First-principles data

Calculations on a (10-10) slab of ε-indium sulfide (5.7 Å thick film) with HSE06 hybrid DFT yield a calculated smallest valence-to-conduction band gap at the same k-point of 2.968 eV. Experimentally, bulk In2S3 (β, I41/amd) has a smallest direct gap of 2.03 eV (300 K, optical).
With HSE06 hybrid DFT, we obtain for SnWS₄ in P1 an electronic DOS in a window of about ±0.4 eV centered on the Fermi energy of 0.267 states/eV per atom.
With DFT-LDA, we obtain for Al₃Rh₂Ti in P4/mmm an electronic DOS in a window of about ±0.2 eV centered on the Fermi energy of 0.418 states/eV per atom.
Calculations on a (100) slab of CdAg₂SiTe₄ in I-42m (15.7 Å thick film) with HSE06 hybrid DFT yield a calculated bandgap of 1.5 eV.
With r2SCAN meta-GGA, we obtain for a neutral Te-on-V antisite in VPt2S4Te2 in P-1 (36-atom cell) an electronic DOS in a window of about ±0.4 eV centered on the Fermi energy of 0.204 states/eV per atom, an electron spin polarization in an energy window around EF of 44.02 %, a net magnetic moment of the simulation cell (spin only) of 4.991 μ_B and a maximum local spin moment of 1.815 μ_B.
Calculations on Ni₂TiHfGe₄ in P4mm with DFT (PBEsol) yield an electronic DOS in a window of about ±0.4 eV centered on the Fermi energy of 0.654 states/eV per atom.
With r2SCAN meta-GGA, we obtain for a (101) slab of Rh₂FeHf₃ in P4/mmm (11.9 Å thick film) an electronic DOS in a window of about ±0.2 eV centered on the Fermi energy of 0.619 states/eV per atom, an electron spin polarization in an energy window around EF of 8.31 % and a maximum local spin moment of 1.562 μ_B.
With r²SCAN+D4, we obtain for a neutral francium vacancy in CuFr₂F₅ in P4/mmm (32-atom simulation cell, with respect to the elemental phases) (remark: doubtful: it includes the strain energy of another functional's geometry) an E_f of 6.3 eV.
Calculations on the (110) surface of RuRh2Co in P4/mmm (3.7 Å film) with DFT-LDA yield a magnetic moment of 0.6 Bohr magnetons per atom.
With DFT (PBEsol), we obtain for the neutral aluminum self-interstitial in Al₂In₅P₄Sb₃ in Cm (42-atom simulation cell, with respect to the elemental phases) an E_f of 1.9 eV.
With DFT (PBEsol), we obtain for CaSrBa₂ in Cm an electronic DOS in a window of about ±0.4 eV centered on the Fermi energy of 1.480 states/eV per atom.
With GFN1-xTB (tight binding), we obtain for ZnAg₂Br₄ in P-42m a θD from the mean sound velocity of 107.0 K.
With DFT (PBEsol), we obtain for TbCsS₂ in R-3m a magnetic moment of 1.5 Bohr magnetons per atom.
Calculations on tellurium-site iodine in AlCuSTe in Cc (substituted fraction x = 1/10) with r2SCAN meta-GGA yield an a-axis lattice constant of 8.004 Å, a cell parameter along the b axis of 8.014 Å, a c-axis lattice parameter of 6.848 Å, an average distance from the impurity site to the 4 nearest atoms of 2.858 Å and a relative change in volume per atom of 0.542 %.
With DFT (PBEsol), we obtain for ZrTiO4 in P2/c a volume per atom of 10 Å^3/atom.
With PBEsol+DMFT, we obtain for a (010)-oriented film of Fe₂Ti₄As₃ (thickness ≈ 11 Å, indexed as {10-10} in the underlying hexagonal cell, Nb substituted for the outermost Ti) a calculated bandgap of 0.0 eV.
Calculations on TiAu₃NaTe₄ in P-43m with DFT (PBEsol) yield a G_VRH of 5.13 GPa, a Hill-averaged Young's modulus of 14.79 GPa, an elastic tensor component C11 of 56.31 GPa and an elastic tensor component C12 of 35.16 GPa.
Calculations on a neutral copper vacancy (site 1 of 5) in Cu₁₀ZrSc in Pmmm (24 atoms/cell) with optPBE-vdW yield an electronic DOS in a window of about ±0.4 eV centered on the Fermi energy of 0.645 states/eV per atom.
Calculations on Ti4InAg5Al6 in Fmmm with DFT (PBEsol) yield an electronic DOS in a window of about ±0.4 eV centered on the Fermi energy of 0.588 states/eV per atom and an energy of mixing ΔE_mix (reference states: Ti₂Ag₃Al₃ and Ti₂In₃Al₃, both in space group Pmmm) of -47.4 meV per atom.
With HSE06 hybrid DFT, we obtain for CrInCs₂I₅Cl in I4mm (remark: not the ground state) a maximum local spin moment of 3.126 μ_B.
With r2SCAN meta-GGA, we obtain for oxygen-site nitrogen (site 3 of 4) in zinc oxide (ZnO) in R3m (with 25% nitrogen) an a-axis lattice constant of 3.191 Å.
Calculations on a (001) slab of Au₂TlRbI₄ in I222 (8.7 Å thick film) with HISS+SOC (remark: doubtful: the result may owe much to the strain of another method's geometry) yield an E_vac − E_VBM of 6.6 eV.
Calculations on Cl substituting for S in Sr2Fe3O3S2 in Pbam (1 in 8) with r2SCAN meta-GGA yield an energy of substitution of -0.1 eV.
With r2SCAN meta-GGA, we obtain for GaCu₁₂Ge₃ in Fmm2 a volume per atom of 12 Å^3/atom.
Calculations on HfNbVMoO6 in R3 with SCAN+rVV10 (remark: doubtful: it includes the strain energy of another functional's geometry) yield an energy of mixing ΔE_mix (reference states: HfV₂MoO₆ and HfNb₂MoO₆, both in space group R3) of 0.392 meV per atom.
Calculations on ZnNi₄Ca₂P₃ in P-4m2 with r2SCAN meta-GGA yield an electronic DOS in a window of about ±0.4 eV centered on the Fermi energy of 0.508 states/eV per atom.
Calculations on a (100) slab of CuAl2-type NiTa₂ (12.3 Å thick film) with DFT (PBEsol) yield an E_vac − EF of 3.8 eV.
With revPBE0, we obtain for Mo substituting for Sn in α-PbO2-type SnO2 in Pbcn (1 in 8) (remark: doubtful) a calculated maximum bandgap in the neighbourhood of the Fermi energy of 2.044 eV. Measurements on SnO2 (Pbcn) find a band gap of 3.74 eV (film, optical transmission).
Calculations on AlB2-type vanadium diboride with optB88-vdW+U yield an electronic DOS in a window of about ±0.4 eV centered on the Fermi energy of 0.396 states/eV per atom.
Calculations on a (11-20) slab of Zn₅SSe₃Te in R3m (8.0 Å thick film) with HSE06 hybrid DFT yield an E_vac − E_VBM of 6.1 eV.
With BEEF-vdW, we obtain for a (11-20)-oriented film of AlSr (around 9 angstroms thick, outermost aluminum swapped out for tin) an electronic DOS in a window of about ±0.2 eV centered on the Fermi energy of 0.554 states/eV per atom.
With r²SCAN+D3(BJ), we obtain for a 2D form of SbAt₃ in R-3 (3-layer slab) a direction-averaged hole mass mh (harmonic mean) of 3.314 m₀.